First-principles data

* Ta$_{4}$Ti$_{4}$Sc$_{17}$C$_{21}$ in P$\bar{1}$, no. 2, (012) face: r2SCAN meta-GGA specific surface energy 2.06 J/m2
* LuB$_{2}$C$_{2}$ in Pbam, no. 55: r2SCAN meta-GGA volume per atom 9.9 Å³/atom; vs measured: LuB2C2 (P4/mbm): volume 9.76 Å³/atom (diffraction)
* B$_{11}$C$_{12}$N$_{9}$ in Fmm2, no. 42, neutral missing N atom ($\mathrm{v_{N}}$), μ_N at the N-rich limit: r2SCAN meta-GGA defect formation enthalpy ΔH$_{f}$ 6.37 eV
* CsY2Au6 in P6/mmm, compare: mixture: BEEF-vdW against the same mixture relaxed again BEEF-vdW decomposition energy ΔE$_{d}$ (compound minus competing-phase mixture) 83 meV atom⁻¹
* Pt$_{23}$OsCo$_{24}$ in Cm, no. 8: r2SCAN meta-GGA mass density 15.80 g/cc, D(E$_{F}$) 0.65 per eV per atom
* Mg2NiO4 in Cmmm: HSE06 hybrid DFT theoretical band gap 3.07 eV
* GaSi$_{2}$As in Pmn2$_{1}$, no. 31: G0W0 from r²SCAN (with r²SCAN's spin-orbit coupling added) theoretical min. direct gap (G0W0, incl. SOC) 1.56 eV, theoretical ΔE$_{g}$ (direct minus fundamental, SOC-corrected G0W0) 0.07 eV
* Ag2ZnSiS4 in Pc, (110) surface: r2SCAN meta-GGA specific surface energy 0.33 J/m2
* TiB$_{3}$O$_{6}$ in Pnma, no. 62: r2SCAN meta-GGA mass density 2.49 g/cc, formation energy with respect to competing phases 41 meV atom⁻¹, cohesion energy 6.71 eV per atom
* V$_{3}$Ca$_{3}$Sr$_{2}$O$_{13}$ in P$\bar{1}$, no. 2: r²SCAN+rVV10 hole polaron level above the VBM 2.34 eV, stabilisation energy of the self-trapped hole relative to the delocalised hole 1.25 eV
* MnP-type PtSi, (011) face: r2SCAN meta-GGA specific surface energy 1.23 J/m2
* GaPtFe$_{2}$ in F$\bar{4}$3m, no. 216: r2SCAN meta-GGA volume per atom 13.3 Å³/atom
* Hf$_{5}$PdMg$_{6}$Br$_{36}$ in P321, no. 150, (10$\bar{1}$2) face: r2SCAN meta-GGA specific surface energy 0.11 J/m2
* NiB in Cmcm, (130) surface, no spin: RPBE electron work function 5.11 eV
* Ti$_{2}$HfO$_{6}$ in Pnma, no. 62: HSE06 hybrid DFT net magnetization 0.00 μB/atom
* SnCaS$_{2}$ in R$\bar{3}$m, no. 166: HSE06+D3 theoretical smallest valence-to-conduction band separation at the same k-point 1.73 eV, theoretical SOC-corrected band gap 1.69 eV, mass density 3.99 g/cc, formation energy with respect to competing phases 101 meV atom⁻¹